Calculated properties

WIr3 (Pmmn), (001) surface plane, slab thickness = 9.6 Å; r2SCAN+SOC; N(E) within ~0.2 eV of EF 0.897 states/eV per atom
Ta4Mo, (100) thin film, thickness ≈ 11 Å, indexed as {210} in the underlying cubic cell, Nb substituted for the outermost Ta; DFT-HSE06; workfunction 3.91 eV
SrIn5 (Cmmm), (100) surface, 7.0 Å film; DFT-HSE06; calculated band gap 0.00 eV
Y2ScRh3, (010) thin film, around 14 Å thick, {110} surface in the parent cubic setting; DFT (LDA); calculated band gap 0.00 eV
hexagonal lithium peroxide, W at the Li position (W_Li) (site 2 of 2), 1-in-16 replacement; DFT-PBEsol (remark: doubtful); substitution energy E_sub -6.05 eV
MgCoGa2 (P21/c), (010) surface, 10.7 Å film; DFT-r2SCAN; average nearest-neighbor distance 2.439 angstrom; extent of the slab's atomic coordinates along the surface normal 10.29 angstrom; smallest interatomic separation 2.280 angstrom
V2Ru (P-3m1); optB86b-vdW (remark: doubtful: it includes the strain energy of another functional's geometry); formation enthalpy -0.23 eV atom⁻¹
titanium dioxide-II, (110) surface plane, slab thickness = 10.5 Å; DFT-PBEsol; ionization potential (IP) 7.33 eV [expt.: TiO2 (P42/mnm): ionisation energy = 8.2 eV ((110) face)]
Y2PdCu3Ga4 (C222), Si substituting for Ga (site 3 of 3), 1 in 12; r2SCAN+D3(BJ)-ATM+SOC; N(E) within ~0.4 eV of EF 0.450 states/eV per atom
PdZn8 (I4/mmm), neutral H interstitial (H_i), 27-atom cell, Zn-rich growth conditions; DFT-r2SCAN; E_form 1.27 eV
ordered Zr0.2Ti0.8 (I4/m), (001) surface plane, slab thickness = 8.3 Å; HSEsol; N(E) within ~0.2 eV of EF 1.224 states/eV per atom
K2Hg2SO3Cl4 (P21/m); DFT-PBEsol; formation enthalpy -1.32 eV atom⁻¹
LiF2H (R-3m), (10-10) surface plane, slab thickness = 4.3 Å; DFT-HSE06; ionization potential (IP) 9.11 eV
Cu3AsS4 (P-43m), neutral Cu vacancy, 32-atom cell, from the pure elements; DFT-HSE06 (remark: doubtful: it includes the strain energy of another functional's geometry); E_form 0.86 eV
LaYPt2 (Amm2), (010) surface, 11.5 Å film; r2SCAN+SOC; workfunction 3.16 eV
Rb2ZrBr3Cl3 (Fmm2); DFT-r2SCAN; formation enthalpy -2.13 eV atom⁻¹
potassium chromium disulfide (KCrS2) (R3m), neutral S vacancy (V_S) (site 2 of 2), supercell size: 28 atoms; DFT-PBEsol; net magnetic moment of the simulation cell (spin only) 21 μ_B; largest on-site spin moment 2.830 μ_B
B3 zinc oxide, Mn at the Zn position (Mn_Zn), 1-in-27 replacement; DFT-PBEsol; net magnetic moment of the simulation cell (spin only) 4.926 μ_B; largest on-site spin moment 3.927 μ_B
Ag2HgSnS3Te (Cm), (010) surface plane, slab thickness = 8.2 Å; DFT-PBEsol; surface energy per unit area 0.27 J/m²
RbLiWO4 (I-4), (100) surface, 14.4 Å film; DFT-HSE06; average nearest-neighbor distance 1.943 angstrom; extent of the slab's atomic coordinates along the surface normal 13.71 angstrom; smallest interatomic separation 1.747 angstrom
LaPtPdIn (P-6m2); PET-MAD-S 1.6 (machine-learned potential); shear modulus (VRH average) 31.69 GPa; Young's modulus (Voigt–Reuss–Hill average) 84.63 GPa; elastic stiffness constant C11 143.1 GPa; elastic stiffness constant C12 77.23 GPa; elastic stiffness constant C13 58.32 GPa; elastic stiffness constant C33 109.9 GPa
Ba2NiP (R3m); DFT-PBEsol; N(E) within ~0.4 eV of EF 0.664 states/eV per atom
HfV2O6 (C2/m), (110) surface plane, slab thickness = 6.5 Å; DFT-r2SCAN; total magnetic moment per atom 0.22 μB/atom
Ga9Al16Pb2P18As9 (Imm2), pair in the middle configuration; DFT-HSE06 (remark: doubtful); net magnetic moment of the simulation cell (spin only) 2 μ_B
La6In2Al (P31m); DFT-PBEsol; N(E) within ~0.4 eV of EF 1.299 states/eV per atom
NaCl-type calcium telluride; DFT-r2SCAN; speed of sound (longitudinal, polycrystalline) 4.204 km s⁻¹; polycrystalline shear wave velocity 2.488 km s⁻¹; Debye temperature from elastic wave velocities 256.8 K
MnFe3Co (Cm); DFT-PBEsol; total magnetic moment per atom 1.91 μB/atom
Al5P4Sb (R3m), As substituting for P (site 1 of 4), 1 in 12; HLE16; calculated widest band gap in the vicinity of the Fermi level 1.261 eV; calculated energy separation between the highest filled and lowest empty states 1.261 eV
AgGe2As3 (Cc), Si at the As position (Si_As) (site 1 of 3), 1-in-18 replacement; DFT-r2SCAN; lattice parameter a 7.019 angstrom; lattice parameter b 12.30 angstrom; cell length c 6.959 angstrom; average nearest-neighbor distance at the 4-coordinate dopant site 2.412 angstrom; change in average atomic volume -0.582 %
La3PdSn3Ge2 (P31m); DFT (LDA); N(E) within ~0.4 eV of EF 0.628 states/eV per atom
Y5SnS4 (I4/m), (110) surface, 12.5 Å film; HSE12s; N(E) within ~0.2 eV of EF 0.380 states/eV per atom
hexagonal La2O3 (P-3m1), (10-11) surface, 11.8 Å film; DFT-PBEsol; surface energy per unit area 1.24 J/m²